Simulation summary

Measurements on ZnIn2Te4 (I-4) find a = 6.122, c = 12.24 Å (defect chalcopyrite, 298 K). Within DFT (PBEsol), zinc indium telluride (ZnIn2Te4) in I-4 is found to have an a-axis lattice constant of 6.109 Å and a cell parameter along the c axis of 12.310 Å.
Within B3LYP, full-Heusler Ru2MnSi is found to have a formation enthalpy of -0.51 eV/atom.
When CuFeO2 (R-3m) is measured, the volume is 11.41 Å³/atom (diffraction). delafossite CuFeO2 in R-3m was studied in r²SCANh, where its atomic volume equals 11.3 A^3/atom.
When NiTe2 (P-3m1) is measured, the formation enthalpy is -21 kcal/mol, or -0.304 eV/atom (298 K). 1T-NiTe2 in P-3m1 was studied in r²SCAN0, where its formation enthalpy equals -0.26 eV/atom.
As measured, TiPtSn (F-43m) has a = 6.16 Å (diffraction). half-Heusler TiPtSn was studied in rev-vdW-DF2, where its a-axis lattice constant equals 6.194 Å.
Within r2SCAN meta-GGA, Eu2O2(SO4) in C2/c is found to have a formation enthalpy of -2.58 eV/atom.
Within BEEF-vdW, La3Se4 in I-43d is found to have a total magnetic moment per atom of 0.07 μB/atom.
As measured, RbSb (P212121) has a = 7.315, b = 7.197, c = 12.815 Å (on the paper's own axes). Within B3LYP, RbSb in P2_12_12_1 is found to have an a-axis lattice constant of 7.374 Å, a length of lattice vector b of 7.679 Å and a cell parameter along the c axis of 13.166 Å.
Experiment gives LiTaO3 (R3c) a longitudinal speed of sound of 6.19 km/s, a transverse speed of sound of 3.6 km/s and a Debye temperature of 452 K (single crystal, diffraction). ferroelectric lithium metatantalate was studied in PBE+D3, where its longitudinal sound velocity equals 5.78 km s⁻¹, its transverse elastic wave velocity equals 3.44 km s⁻¹ and its θ_D equals 516 K.
In experiments on GaTe (C2/m), the Debye temperature is 158 K (monoclinic). Within PBE0, monoclinic gallium monotelluride in C2/m is found to have a θ_D of 130 K.
In experiments on NbNi3 (Pmmn), a = 4.25, b = 5.11, c = 4.54 Å (diffraction, on the paper's own axes). Within rev-vdW-DF2, NbNi3 in Pmmn is found to have an a-axis lattice constant of 4.231 Å, a length of lattice vector b of 5.085 Å and a cell parameter along the c axis of 4.528 Å.
In the lab, MnF2 (P42/mnm) shows a formation enthalpy of -190 kcal/mol (298 K). rutile-type manganous fluoride was studied in HSE06 hybrid DFT, where its formation enthalpy equals -2.92 eV/atom.